We ran LDA on ordered PbSe0.25Te0.75 in #166 (+2.4% equibiaxial strain in (0001)) and found that its calculated minimum direct band gap is 0.438 eV.

We ran PET-OMat-S (machine-learned potential) on hexagonal diamond Si in P63/mmc (+0.5% uniaxial strain along [1-100]) (remark: without LO-TO splitting) and found that its highest-frequency Γ mode without LO–TO splitting is 505 1/cm. As measured, unstrained Si (4-layer polytype, P63/mmc) has a highest zone-centre phonon of 516 cm⁻¹ (powder, Raman at room temperature).

We ran r2SCAN on KCaZrTaO6 in F-43m (remark: doubtful: it includes the strain energy of another functional's geometry) and found that its heat of formation is -3.2 eV atom⁻¹.

When Ga2AlN3 in #36 is calculated with PBEsol, the average electron effective mass is 0.23 m0.

We ran PBE+D3(BJ) on ordered AlP0.5As0.5 in #31 and found that its heat of formation is -0.5 eV atom⁻¹.

When cesium hexachlororhenate (Cs2ReCl6) in #225 is calculated with PBEsol, the VRH Poisson's ratio is 0.265, the longitudinal wave speed c_L in a polycrystal is 2.220 km s⁻¹, the aggregate shear-wave velocity V_S is 1.256 km s⁻¹ and the Debye temperature from elastic constants is 134.4 K.

When MoV3O8 in #12 is calculated with vdW-DF-C09 (remark: doubtful: it includes the strain energy of another functional's geometry), the heat of formation is -2.6 eV atom⁻¹.

We ran PET-MAD-S 1.6 (machine-learned potential) on Sn2SiC2 in #160 and found that its heat of formation is 1.1 eV atom⁻¹.

When ordered Sn0.5Ge0.5N in #46 (biaxially strained by +1% in the (001) plane, cell otherwise fixed) is calculated with PBE0@PBE, the calculated minimum direct band gap is 2.879 eV.

When TiW in #221 (+2.4% [111] uniaxial strain, lateral dimensions fixed) is calculated with PBEsol (remark: without LO-TO splitting), the highest-frequency Γ mode without LO–TO splitting is 243 1/cm.

When tungsten tetraboride (WB4) in #71 (+1.5% equibiaxial strain in (001)) is calculated with rev-vdW-DF2, the density of states N(E) averaged over approximately E_F ± 0.2 eV is 0.086 states/eV per atom.

When Be2TaVC2 in #187 (keeping the Be2TaVB2 lattice) is calculated with PBEsol, the avg. NN distance r_NN is 2.025 Å and the average of the 3 shortest interatomic distances from the C site is 1.853 Å.

When PtNiSi in #38 is calculated with r2SCAN, the density of states N(E) averaged over approximately E_F ± 0.2 eV is 0.210 states/eV per atom.

When HfVO4 in #4 (opposite spins on successive (010) layers) is calculated with PBEsol, the calculated electronic band gap is 0.0 eV.

We ran PET-MAD-S 1.6 (machine-learned potential) on ZrAg in #221 and found that its volume per atom is 20 Å³/atom. As measured, ZrAg (P4/nmm) has a volume of 19.85 Å³/atom (diffraction).

We ran SCAN on ReW2O9 in #164 and found that its volume per atom is 14 Å³/atom.

When FeNbO3 in Cmcm is calculated with r2SCAN, the maximum atom-resolved spin moment is 3.480 Bohr magnetons.

We ran rev-vdW-DF2 on BAl2N2As in #119 and found that its heat of formation is -0.5 eV atom⁻¹.

We ran r2SCAN on α-zirconium in #194 and found that its density of states N(E) averaged over approximately E_F ± 0.2 eV is 0.849 states/eV per atom and its Fermi velocity averaged over the Fermi surface is 3.762 10⁵ m/s.

We ran PET-MAD-S 1.6 (machine-learned potential) on YScGaN3 in #156 (+1% strain applied along the [11-20] axis) and found that its volume per atom is 12 Å³/atom.

We ran PBEsol on Sr2AlNbO6 in P4/mmm (+0.75% uniaxial strain along [100]) and found that its volume per atom is 12 Å³/atom.

When ReWMoO9 in P2/m is calculated with PET-OMat-S (machine-learned potential), the Hill shear modulus is 105.7 GPa and the E_Hill is 261.4 GPa.

We ran r2SCAN on L10 TiGa (+2.4% [001] uniaxial strain, lateral dimensions fixed) (remark: without LO-TO splitting) and found that its highest-frequency Γ mode without LO–TO splitting is 252 1/cm.

We ran r2SCAN+rVV10 on AuIn3 in I4/mmm and found that its calculated electronic band gap is 0.0 eV.